{"compound": "AgFeC2O6", "space_group": "R-3", "system": "-3% uniaxial strain along [0001], other dimensions held", "method": "DFT-r2SCAN", "remark": "not the ground state", "max. atomic spin moment m_s [μ_B]": 3.962}
{"compound": "V3MoO6", "space_group": "R3", "system": "+2.4% strain applied along the [0001] axis", "method": "AM05", "max. atomic spin moment m_s [μ_B]": 1.270}
{"compound": "GdLaBr6", "system": "two-dimensional structure", "method": "DFT-PBE", "max. atomic spin moment m_s [μ_B]": 6.767}
{"compound": "Sc2CoZrO6", "space_group": "Fm-3m", "method": "DFT-PBE", "max. atomic spin moment m_s [μ_B]": 0.197}
{"compound": "RbLiMnF6", "space_group": "Imma", "method": "DFT-r2SCAN", "max. atomic spin moment m_s [μ_B]": 2.930}
{"compound": "KNa3NiO3", "space_group": "Cc", "method": "PBE+U", "max. atomic spin moment m_s [μ_B]": 1.620}
{"compound": "ε-LiV2O5", "method": "HSE03", "max. atomic spin moment m_s [μ_B]": 0.405}
{"compound": "fcc nickel", "system": "spin-polarized, FM", "experiment": "Ni (Fm-3m): ordered moment = 0.6 μB (for Ni, reduced to saturation at 0 K)", "method": "rSCAN", "max. atomic spin moment m_s [μ_B]": 0.820}
{"compound": "NaV2O5", "space_group": "Pmmn", "system": "Pmn2₁ symmetry before optimization", "method": "DFT-PBE", "max. atomic spin moment m_s [μ_B]": 0.628}
{"compound": "KMn7O12", "space_group": "Im-3", "method": "DFT-r2SCAN", "max. atomic spin moment m_s [μ_B]": 3.840}
{"compound": "CuFeNi4O8", "space_group": "F-43m", "method": "PBE+U", "max. atomic spin moment m_s [μ_B]": 4.180}
{"compound": "Li2Mn3O6", "space_group": "P-1", "method": "PBE+U", "max. atomic spin moment m_s [μ_B]": 3.830}
{"compound": "SrCo3Ni6As5", "space_group": "P63/mmc", "method": "DFT-PBE", "max. atomic spin moment m_s [μ_B]": 0.000}
{"compound": "LiNiVF6", "space_group": "P42nm", "method": "DFT-r2SCAN", "max. atomic spin moment m_s [μ_B]": 1.840}
{"compound": "gadolinium oxyselenide (Gd2O2Se)", "space_group": "P-3m1", "system": "-0.75% strain applied along the [0001] axis", "method": "PBE+U", "max. atomic spin moment m_s [μ_B]": 6.842}
{"compound": "cubic Sr2NiWO6", "space_group": "Fm-3m", "system": "at 2 GPa", "experiment": "Sr2NiWO6 (tetragonal B-site ordered double perovskite, I4/m) at ambient pressure: ordered moment = 1.9 μB (for Ni, 1.5 K, neutron powder diffraction)", "method": "DFT-PBE", "max. atomic spin moment m_s [μ_B]": 1.595}